First-principles data

A sheet of W2MoS6 (+1.6% uniaxial strain in its plane, at right angles to a shortest lattice vector) was studied in PBEsol, where its E_vac − E_VBM equals 5.8 eV.
Within PBE0@PBE, willemite-II Si3N4 [I-43d] is found to have a theoretical band gap of 6.2 eV. Measurements on Si3N4 (amorphous) find a band gap of 5.0 eV (approximate value).
Ga3ScO6 [R3] was studied in r2SCAN, where its lowest optical phonon frequency at Γ (imaginary shown as negative) equals 165.0 1/cm.
Within PET-MAD-S 1.6 (machine-learned potential), AgScC2 [P4/nmm] (remark: without LO-TO splitting) is found to have a highest phonon wavenumber at q = 0 (without LO–TO splitting) of 1504 1/cm.
Within PBEsol, ordered Ge1.5Sn1.5N4 [R-3m] (biaxial ε_∥ = -1%, (11-20) plane) is found to have a relative change in the (11-20) interplanar spacing of 0.548 %.
Within SevenNet-l3i5 (machine-learned potential), ordered Sn0.5Si1.5GeC [Cm] (-1% uniaxial strain parallel to [001]) (remark: doubtful: it relaxed to a cell whose proportions differ from the given one's by over 8%) is found to have a strain energy E_s of 0.662 meV/atom and a uniaxial stress (+ tensile, − compressive) of -1.254 GPa.
Within rSCAN, CrMo7N8 [P3m1] is found to have an average volume per atom of 10 A^3/atom.
Within rigid-ion Morse (force field), ZrSiO4 [I-4m2] (remark: doubtful: it relaxed to a cell whose proportions differ from the given one's by over 8%) is found to have an average volume per atom of 12 A^3/atom. As measured, ZrSiO4 (I41/amd) has a volume of 10.99 Å³/atom (diffraction).
Pb3Ge5 [Pm] (cell parameters taken from Sn3Ge5) was studied in r2SCAN, where its average nearest-neighbour interatomic distance equals 2.703 Å and its average distance from the Pb site to its 4 nearest neighbors equals 2.938 Å.
cubic BP was studied in GW (G₀W₀@PBEsol), where its theoretical band gap equals 1.9 eV. As measured, BP (F-43m) has a band gap of 2.1 eV.
Sb2Se2Te [R-3m] (+2% biaxial strain in the (0001) plane) was studied in PET-OMat-S+D3(BJ) (machine-learned potential) (remark: without LO-TO splitting), where its highest phonon wavenumber at q = 0 (without LO–TO splitting) equals 169 1/cm.
HgBa2TeO6 [Fm-3m] was studied in PET-OMat-S (machine-learned potential), where its Hill-averaged shear modulus G_H equals 32.71 GPa, its Hill-averaged Young's modulus equals 88.71 GPa, its elastic modulus C11 equals 139.4 GPa, its elastic modulus C12 equals 84.36 GPa, its elastic modulus C44 equals 36.70 GPa and its Voigt-Reuss-Hill Poisson ratio ν_VRH equals 0.356.
ordered Hf0.5Ti1.5N [Pmn2_1] (biaxial ε_∥ = -1.2%, (001) plane) was studied in r2SCAN, where its density of states within about 0.4 eV of the Fermi energy equals 0.459 states/eV per atom, its strain energy E_s equals 3.928 meV/atom and its mean in-plane normal stress in the tension-positive convention equals -3.988 GPa.
Within PET-OMAD-S (machine-learned potential), ordered In0.5Ga0.375Al0.125N [Pm] (biaxial ε_∥ = -2%, (001) plane) is found to have an average volume per atom of 13 A^3/atom.
SrGa2Se4 [Cccm] (+2.4% biaxial strain in the (010) plane, other dimensions held) was studied in PBEsol, where its average electron effective mass equals 0.38 m_e.
hexagonal NiSe [P6_3/mmc] (biaxial ε_∥ = +2%, (0001) plane) was studied in PBE, where its density of states within about 0.2 eV of the Fermi energy equals 0.768 states/eV per atom, its strain energy E_s equals 7.334 meV/atom and its mean in-plane normal stress in the tension-positive convention equals 3.718 GPa.